Calculated properties

When a Ru2 Si1(010) slab (Pnma, orthorhombic) (8.0 Å thick) is calculated with r2SCAN+D3(BJ), the computed E_gap is 0.00 eV.
We ran HSEsol on an ordered In0.8Ga0.2As(100) slab (I-4, tetragonal) (9.5 Å thick) and found that its computed E_gap is 1.25 eV. Experiment gives In0.8Ga0.2As (alloy, zinc blende, F-43m) a band gap of 0.52 eV (film, 300 K, photoluminescence).
We ran hybrid DFT (HSE06) on Sr2ZnSb2 (Ibam) and found that its computed E_gap is 0.44 eV.
We ran DFT (r2SCAN) on a Ga2 Po1 Se4(100) slab (I4/m, tetragonal) (3.8 Å thick) and found that its computed E_gap is 0.00 eV.